Longitudinal speed of sound: theory against experiment

Ca3Cr2Si3O12 (Ia-3d)
- calculated, r2SCAN+U: 8.67 km/s
- experiment: 8.6 km/s (uvarovite (garnet))

rock-salt RbI
- calculated, optB88-vdW: 2.37 km/s
- calculated, r2SCAN: 2.3 km/s
- calculated, PBEsol: 2.233 km/s
- experiment: 2.245 km/s (298 K)

half-Heusler HfCoSb
- calculated, r2SCAN: 5.03 km/s
- experiment: 4.703 km/s (half-Heusler, ceramic)
- experiment: 4.743 km/s

tephroite (Mn2SiO4)
- calculated, r2SCAN: 6.88 km/s
- calculated, PBE: 6.39 km/s
- calculated, LDA: 6.69 km/s
- experiment: 6.988 km/s (olivine, single crystal, 298 K, Hill average of single-crystal constants, resonance)
- experiment: 6.99 km/s (300 K, isotropic average, from elastic constants)

Sb2Te3 (R-3m)
- calculated, LDA: 3.698 km/s
- calculated, PBE+D3(BJ): 3.375 km/s
- calculated, SevenNet-l3i5+D3(BJ) (machine-learned potential): 3.062 km/s
- experiment: 2900 m/s, or 2.9 km/s (bulk reference value)

rock-salt AgCl
- calculated, r2SCAN: 3.321 km/s
- calculated, LDA: 3.627 km/s
- calculated, PBEsol: 3.381 km/s
- experiment: 3.132 km/s (rock salt, 293 K, Hill average of single-crystal constants, ultrasonic pulse)
- experiment: 3.114 km/s (rock salt, 295 K, Hill average of single-crystal elastic constants, ultrasonic pulse)

H-phase Ti2CS
- calculated, LDA: 9.17 km/s
- calculated, PBE: 8.78 km/s
- calculated, r2SCAN: 8.99 km/s
- experiment: 8.2 km/s (hexagonal 211 MAX phase, ceramic, 300 K, ultrasonic echo-pulse)
- experiment: 8180 m/s, or 8.18 km/s (polycrystal)

Cr2AlC MAX phase
- calculated, PBE: 8.13 km/s
- calculated, PBEsol: 8.5 km/s
- calculated, r2SCAN: 8.1 km/s
- experiment: 7550 m/s, or 7.55 km/s (211 MAX phase)
- experiment: 7.215 km/s (polycrystal, ultrasonic speeds of sound)

olivine-type MgMnGeO4
- calculated, r2SCAN+U: 6.68 km/s
- experiment: 6.65 km/s (olivine structure, polycrystal, bulk density 4.35 g/cm3)

hcp Mg (P63/mmc)
- calculated, PBEsol: 6.017 km/s
- calculated, r2SCAN: 6.245 km/s
- calculated, PBE: 5.917 km/s
- experiment: 5790 m/s, or 5.79 km/s (ultrasonic)
- experiment: 5800 m/s, or 5.8 km/s (typical value)
- experiment: 5.74 km/s (ultrasonic)

fluor-topaz (Al2SiO4F2)
- calculated, r2SCAN: 9.47 km/s
- experiment: 8.9 km/s (topaz, mean value for mineral)
- experiment: 9.55 km/s (topaz)

pyrope (Mg3Al2Si3O12)
- calculated, r2SCAN: 9.17 km/s
- experiment: 9.12 km/s (pyrope, 298 K, isotropic average from elastic moduli)
- experiment: 8.96 km/s (pyrope, 298 K, Voigt-Reuss-Hill average)

CaMgSiO4 olivine
- calculated, r2SCAN: 7.87 km/s
- experiment: 7.26 km/s (monticellite)

h-BN
- calculated, r2SCAN+rVV10: 10.9 km/s
- experiment: 5.03 km/s (hexagonal)

bcc K
- calculated, rev-vdW-DF2: 2.42 km/s
- calculated, PBE: 2.44 km/s
- calculated, PBEsol: 2.45 km/s
- experiment: 2600 m/s, or 2.6 km/s (bcc, 293 K)
- experiment: 2.275 km/s (298 K, quasi-isotropic)

alpha-Hf
- calculated, r2SCAN: 3.82 km/s
- calculated, optB86b-vdW: 3.73 km/s
- calculated, PBE: 3.723 km/s
- experiment: 3671 m/s, or 3.671 km/s (hcp, 293 K)
- experiment: 3840 m/s, or 3.84 km/s (polycrystal)